| formula | space group | system | functional | remark | result | measured |
|---|---|---|---|---|---|---|
| β-silicon nitride | - | -1% uniaxial strain parallel to [1-100] | GFN1-xTB (tight binding) | without LO-TO splitting | highest Γ-point phonon frequency 855 cm⁻¹ | unstrained Si3N4 (P63/m): highest zone-centre phonon 1047 cm⁻¹ (Raman) |
| Hg2SSe | No. 156 | - | HSEsol | - | calculated electronic band gap 0.00 eV | - |
| Ga2AlN3 (gallium aluminum nitride) | No. 8 | +1.5% uniaxial strain parallel to [100] | DFT-PBEsol | - | unit-cell parameter a 11.79 Å; lattice parameter b 3.150 Å; unit cell dimension c 7.460 Å; ρ 5.176 g/cm^3; mean nearest-neighbor separation 1.920 Å; smallest first-neighbour distance of gallium 1.934 Å | - |
| NaCl-type erbium monosulfide | - | - | DFT-PBE | not the ground state | unit-cell parameter a 5.570 Å; ρ 7.662 g/cm^3; mean nearest-neighbor separation 2.785 Å; shortest interatomic distance involving Er 2.785 Å | a = 5.424 Å (NaCl type), density 8.38 g/cm³ |
| Re (rhenium) | No. 194 | +1% uniaxial strain parallel to [0001] | DFT-PBEsol | - | min. optical phonon freq. at Γ (imag. as negative) 86.56 cm⁻¹ | - |
| SnSi7 | P-43m | -1% biaxial strain in the (001) plane | PBE0 | - | calculated direct band gap 1.467 eV | - |
| Mg2GeSiN4 | No. 4 | -1% (010) biaxial strain | PET-OMAD-S (machine-learned potential) | - | strain energy 2.422 meV/atom; average in-plane stress (tensile positive) -3.587 GPa | - |
| Tl2FBr | No. 123 | - | DFT (LDA) | - | elastic stiffness coefficient c13 14.81 GPa; elastic stiffness coefficient c33 79.28 GPa; elastic stiffness coefficient c44 2.42 GPa | - |
| PbSn | Pmma | - | DFT-PBEsol | - | calculated electronic band gap 0.00 eV | - |
| Sn2C3 (tin carbide) | No. 160 | - | rev-vdW-DF2 | - | D(E) averaged from about 0.2 eV below to about 0.2 eV above E_F 0.171 states/eV per atom | - |
| Au (gold) | - | - | DFT-r2SCAN | - | cell volume per atom 17.6 Å^3/atom | volume 16.96 Å³/atom (diffraction) |
| cubic BaTiO3 | Pm-3m | +0.8% biaxial strain in the (001) plane | DFT (LDA) | - | strain energy 1.683 meV/atom; average in-plane stress (tensile positive) 2.975 GPa | - |